First-principles data

GGA-PBEsol gives AlMoN2 in P-3m1 a cell parameter a of 2.823 Å, a unit-cell parameter c of 5.271 Å, a calculated density of 6.889 g/cm^3, a mean distance to the closest neighbouring atom of 2.054 Å, a min. Mo–1NN distance of 2.190 Å and a distance from Mo to its farthest first-shell neighbor of 2.190 Å. GGA-PBE gives In2Te3 (diindium tritelluride) in Imm2 a distance from Te to its farthest first-shell neighbor of 2.895 Å. vdW-DF-C09 predicts that Ga2PCl in P-6m2 has an average electron effective mass of 0.72 m0. GGA-PBE gives wurtzite zinc telluride in P6_3mc a ΔHf of -0.46 eV/atom. When ZnTe (F-43m) is measured, the formation enthalpy is -0.65 eV/atom (298 K). PBE+U gives Rb2Ni3ZrF12 in R-3m a cell parameter a of 7.384 Å and a unit-cell parameter c of 19.18 Å. LDA predicts that PbZnBiI in P-6m2 (remark: doubtful: it includes the strain energy of another functional's geometry) has a ΔHf of -0.10 eV/atom. PET-OMat-S+D3(BJ) (machine-learned potential) gives InGa5As3Sb3 in P3m1 a lowest optical phonon frequency at Γ (imaginary shown as negative) of 28.00 cm⁻¹. GGA-PBE gives NbN in Fm-3m (on the lattice of ZrN) a mean density of states in a window of roughly ±0.2 eV centred on EF of 0.600 states/eV per atom. MACE-MPA-0 (machine-learned potential) gives RbPb2O6I in Fm-3m a ΔHf of -0.87 eV/atom. PET-MAD-S 1.6+D3(BJ) (machine-learned potential) predicts that HgGa2S4 (mercury thiogallate) in Aem2 has a shear sound speed (polycrystalline) of 2.149 km s⁻¹ and a θD from elastic constants of 253.1 K. LAK predicts that Bi (bismuth) in Pm-3m (under 10 GPa pressure) has a mean atomic volume of 32.0 Å3/atom. When Bi (R-3m) at ambient pressure is measured, the volume is 35.38 Å³/atom (diffraction). rigid-ion Morse (force field) predicts that ZnGe2O5 in P-1 has a bulk elastic modulus of 106 GPa. PBE0@PBE gives TlBiS2 (thallium bismuth sulfide) in R-3m (under 2 GPa pressure) a calculated direct band gap of 1.197 eV. When TlBiS2 (R-3m) at ambient pressure is measured, the band gap is 0.4 eV. revPBE predicts that LiCoF4 in P2_1/c has a magnetic moment per atom of 0.00 μB per atom. vdW-DF-C09 gives Co7Cu in C2/m (+0.5% axial strain in the [001] direction) a magnetic moment per atom of 1.40 μB per atom. GFN1-xTB (tight binding) gives TaTi3S8 in P-3m1 (remark: doubtful: it relaxed to a cell whose proportions differ from the given one's by over 8%) a mean density of states in a window of roughly ±0.4 eV centred on EF of 0.643 states/eV per atom, a Voigt–Reuss–Hill shear modulus of 19.76 GPa, a VRH Young's modulus of 52.46 GPa, an elastic modulus C11 of 115.9 GPa, an elastic modulus C12 of 28.77 GPa and an elastic modulus C13 of 22.50 GPa.